DFT results

HSE06+D3 gives orthorhombic SO₂ (sulfur dioxide) (No. 41) (at 1 GPa) a lattice constant a of 5.921 Å, a lattice constant b of 5.778 Å, a lattice constant c of 5.998 Å, a density of 2.074 g/cm³, a mean distance to the nearest neighbour of 1.423 Å and a shortest distance from S to its first shell of neighbours of 1.423 Å. Experimentally, SO2 (Aea2) has a = 6.07, b = 5.94, c = 6.14 Å (143 K, diffraction, on the paper's own axes). Experimentally, SO2 (phase not stated) at ambient pressure has a density of 1.9 g/cm³.
GGA-PBEsol gives tetragonal Co₂Sn₃ (No. 116) (+2% biaxial strain in the (001) plane) a lattice constant a of 6.150 Å, a lattice constant c of 9.457 Å, a density of 8.803 g/cm³, a mean distance to the nearest neighbour of 2.544 Å, a shortest distance from Co to its first shell of neighbours of 2.537 Å and a longest distance from Co to its first shell of neighbours of 2.745 Å.
r²SCAN gives rhombohedral CoPt (No. 166) (at 10 GPa) a lattice constant a of 2.654 Å, a lattice constant c of 12.69 Å, a density of 16.35 g/cm³, a mean distance to the nearest neighbour of 2.611 Å and a mean distance from the Pt site to its 12 nearest neighbours of 2.633 Å. When CoPt (P4/mmm) at ambient pressure is measured, the density is 15.5 g/cm³ (equiatomic permanent-magnet alloy).
HSE gives rhombohedral CdIn₄P₄S (No. 160) (+1% biaxial strain in the (0001) plane) a lattice constant a of 4.210 Å, a lattice constant c of 50.84 Å, a density of 4.645 g/cm³, a mean distance to the nearest neighbour of 2.542 Å, a shortest distance from In to its first shell of neighbours of 2.502 Å and a longest distance from In to its first shell of neighbours of 2.577 Å.
r2SCAN+D3(BJ) predicts that triclinic C₁₀Br₂₂ (No. 2) (-1.6% biaxial strain in the (100) plane) has a lattice constant a of 6.594 Å, a lattice constant b of 6.564 Å, a lattice constant c of 19.56 Å, a density of 3.967 g/cm³, a mean distance to the nearest neighbour of 1.798 Å and a shortest distance from C to its first shell of neighbours of 1.339 Å.
r²SCAN gives IrCo2NiAl4 (R-3m) a lattice constant a of 4.098 Å, a lattice constant c of 20.09 Å, a density of 8.125 g/cm³ and a mean distance to the nearest neighbour of 2.473 Å.
r²SCAN predicts that tetragonal TiCoPtAl (No. 119) has a lattice constant a of 3.929 Å, a lattice constant c of 7.026 Å, a density of 10.07 g/cm³ and a mean distance to the nearest neighbour of 2.635 Å.
r2SCAN+D3(BJ) gives trigonal TiMoS₂Se₂ (No. 156) (+1.5% uniaxial strain along [11-20]) a lattice constant a of 3.314 Å, a lattice constant c of 12.47 Å, a density of 5.074 g/cm³, a mean distance to the nearest neighbour of 2.453 Å, a shortest distance from S to its first shell of neighbours of 2.401 Å and a longest distance from S to its first shell of neighbours of 2.435 Å.
r²SCAN predicts that SrGa2 (P6/mmm) (+4.5% uniaxial strain along [1-100]) has a lattice constant a of 4.447 Å, a lattice constant c of 4.747 Å, a density of 4.760 g/cm³, a mean distance to the nearest neighbour of 2.825 Å, a shortest distance from Sr to its first shell of neighbours of 3.447 Å and a longest distance from Sr to its first shell of neighbours of 3.527 Å. Experiment gives unstrained SrGa2 (AlB2 type, P6/mmm) a = 4.344, c = 4.732 Å.
r²SCAN predicts that TiVCSi (P-3m1) has a lattice constant a of 2.997 Å, a lattice constant c of 12.35 Å, a density of 4.804 g/cm³, a mean distance to the nearest neighbour of 2.191 Å, a shortest distance from V to its first shell of neighbours of 2.041 Å and a longest distance from V to its first shell of neighbours of 2.041 Å.
r²SCAN gives rhombohedral Ga₇As₆Sb (No. 160) a lattice constant a of 4.056 Å, a lattice constant c of 69.56 Å, a density of 5.324 g/cm³, a mean distance to the nearest neighbour of 2.463 Å, a shortest distance from As to its first shell of neighbours of 2.442 Å and a longest distance from As to its first shell of neighbours of 2.476 Å.
r²SCAN predicts that trigonal IrRhCoCu (No. 156) has a lattice constant a of 2.666 Å, a lattice constant c of 8.420 Å, a density of 13.38 g/cm³ and a mean distance to the nearest neighbour of 2.578 Å.
r²SCAN predicts that hexagonal MgAu₂Ga (No. 194) has a lattice constant a of 4.378 Å, a lattice constant c of 8.699 Å, a density of 11.22 g/cm³, a mean distance to the nearest neighbour of 2.706 Å, a shortest distance from Ga to its first shell of neighbours of 2.647 Å and a longest distance from Ga to its first shell of neighbours of 2.647 Å. When it is measured, a = 4.402, c = 8.54 Å (297 K, X-ray diffraction).
GGA-PBEsol predicts that tetragonal CaCoNiGe₂ (No. 119) (-2% biaxial strain in the (001) plane) has a lattice constant a of 3.884 Å, a lattice constant c of 10.34 Å, a density of 6.452 g/cm³, a mean distance to the nearest neighbour of 2.464 Å, a shortest distance from Ca to its first shell of neighbours of 3.047 Å and a longest distance from Ca to its first shell of neighbours of 3.232 Å.
GGA-PBEsol gives cubic MnIrCoSn (No. 216) a lattice constant a of 6.108 Å, a density of 12.38 g/cm³, a mean distance to the nearest neighbour of 2.645 Å, a shortest distance from Mn to its first shell of neighbours of 2.645 Å and a longest distance from Mn to its first shell of neighbours of 2.645 Å.
GGA-PBEsol gives Rh3Co13 (Cmm2) (-2% biaxial strain in the (010) plane) a lattice constant a of 4.959 Å, a lattice constant b of 8.162 Å, a lattice constant c of 8.500 Å, a density of 10.38 g/cm³, a mean distance to the nearest neighbour of 2.408 Å and a shortest distance from Rh to its first shell of neighbours of 2.474 Å.
HSE predicts that Cs2KSnOF5 (I4mm) has a lattice constant a of 6.576 Å, a lattice constant c of 9.339 Å, a density of 4.396 g/cm³, a mean distance to the nearest neighbour of 2.300 Å, a shortest distance from Sn to its first shell of neighbours of 1.896 Å and a longest distance from Sn to its first shell of neighbours of 2.050 Å.
r2SCAN+D3(BJ) gives C10H8BrN3O2 (P21/m) (+1% biaxial strain in the (001) plane) a lattice constant a of 6.990 Å, a lattice constant b of 6.801 Å, a lattice constant c of 11.32 Å, a density of 1.812 g/cm³, a mean distance to the nearest neighbour of 1.202 Å and a shortest distance from N to its first shell of neighbours of 1.235 Å.
r²SCAN predicts that orthorhombic CoNi₃Si₈ (No. 65) (+2.25% biaxial strain in the (010) plane) has a lattice constant a of 7.728 Å, a lattice constant b of 10.43 Å, a lattice constant c of 3.867 Å, a density of 4.897 g/cm³, a mean distance to the nearest neighbour of 2.314 Å and a shortest distance from Co to its first shell of neighbours of 2.299 Å.
r²SCAN gives monoclinic ZnInGeAs₃ (No. 8) (-1.5% biaxial strain in the (001) plane) a lattice constant a of 13.39 Å, a lattice constant b of 4.040 Å, a lattice constant c of 5.888 Å, a density of 5.501 g/cm³, a mean distance to the nearest neighbour of 2.451 Å and a shortest distance from In to its first shell of neighbours of 2.608 Å.
r²SCAN gives orthorhombic Ti₃CoPd₂Ge₃ (No. 38) (+0.5% biaxial strain in the (001) plane) a lattice constant a of 3.748 Å, a lattice constant b of 11.42 Å, a lattice constant c of 6.290 Å, a density of 7.814 g/cm³, a mean distance to the nearest neighbour of 2.479 Å and a shortest distance from Ti to its first shell of neighbours of 2.642 Å.
GGA-PBEsol predicts that tetragonal Rb₂AgAuH₆ (No. 139) has a lattice constant a of 5.813 Å, a lattice constant c of 8.934 Å, a density of 5.301 g/cm³ and a mean distance to the nearest neighbour of 1.935 Å.
GGA-PBEsol predicts that trigonal HfZrSnSe₆ (No. 156) (at 1.5 GPa) has a lattice constant a of 4.719 Å, a lattice constant c of 11.07 Å, a density of 6.708 g/cm³, a mean distance to the nearest neighbour of 2.708 Å, a shortest distance from Zr to its first shell of neighbours of 2.591 Å and a longest distance from Zr to its first shell of neighbours of 2.844 Å.
r²SCAN gives orthorhombic MgZrPt₄Ga₂ (No. 38) (+1% biaxial strain in the (001) plane) a lattice constant a of 7.259 Å, a lattice constant b of 3.446 Å, a lattice constant c of 10.61 Å, a density of 12.95 g/cm³, a mean distance to the nearest neighbour of 2.622 Å and a shortest distance from Zr to its first shell of neighbours of 2.872 Å.